First-principles data

DFT (r2SCAN) run on antiperovskite Ba3SnO (space group Pm-3m) finished: volume = 32.7 Å³ per atom [experiment: volume = 32.34 Å³/atom (diffraction)]
optPBE-vdW run on Ta2CN (space group P3m1) finished: volume = 13.8 Å³ per atom